Simulation summary

DFT (PBEsol) run on Zr2CO in Pmma finished: volume per atom = 12.2 A^3/atom
PET-OMAD-S (machine-learned potential) run on AgMg2GaSe4 in I-42m finished: volume per atom = 25.2 A^3/atom
PET-MAD-S 1.6 (machine-learned potential) run on VNbCSn in P-6m2, no. 187 finished: volume per atom = 14.7 A^3/atom
HSE06 hybrid DFT run on thortveitite-type In2Si2O7, under uniaxial strain of +2% in the [001] direction finished: volume per atom = 12.1 A^3/atom; vs experimental value: unstrained In2Si2O7 (C2/m): volume 11.89 Å³/atom (300 K, diffraction)
r2SCAN meta-GGA run on alpha-Ta2C in P-3m1, no. 164, ε_biax = +1.6% in the (11-20) plane finished: volume per atom = 14.1 A^3/atom; vs experimental value: unstrained Ta2C (P-3m1): volume 13.77 Å³/atom (293 K, diffraction)
r2SCAN+D3(BJ)-ATM run on Si5C3 in R3m, no. 160, under uniaxial strain of -1% in the [0001] direction finished: volume per atom = 12.2 A^3/atom
SevenNet-l3i5 (machine-learned potential) run on LaNaO2 in R-3m, no. 166 finished: volume per atom = 20.3 A^3/atom
GFN1-xTB (tight binding) run on AlB4N5 in I-4 finished: volume per atom = 6.9 A^3/atom
HSE06 hybrid DFT run on YZrIr2Al in I-4m2, +1.2% uniaxial strain along [001] finished: volume per atom = 19.8 A^3/atom
PET-MAD-S 1.6 (machine-learned potential) run on Ba6Sr2MgCa3 in Imm2, no. 44, under uniaxial strain of +0.75% in the [100] direction finished: volume per atom = 52.7 A^3/atom
r2SCAN meta-GGA run on TiMo in I4/mmm, no. 139 finished: volume per atom = 15.9 A^3/atom
DFT (PBEsol) run on BaAg2SnS2Se2 in C2, no. 5, ε_biax = +1% in the (001) plane finished: volume per atom = 26.0 A^3/atom
rVV10 run on NaSbOCl4 in C2/m finished: volume per atom = 22.8 A^3/atom
AM05 run on NiCuAl2 in P4/mmm, no. 123 finished: volume per atom = 12.2 A^3/atom
SevenNet-0 (machine-learned potential) run on BaCaOTe in P63mc, no. 186 finished: volume per atom = 31.8 A^3/atom
HISS run on NbTi5C6 in P-3m1, no. 164, under uniaxial strain of -1.5% in the [0001] direction finished: volume per atom = 10.0 A^3/atom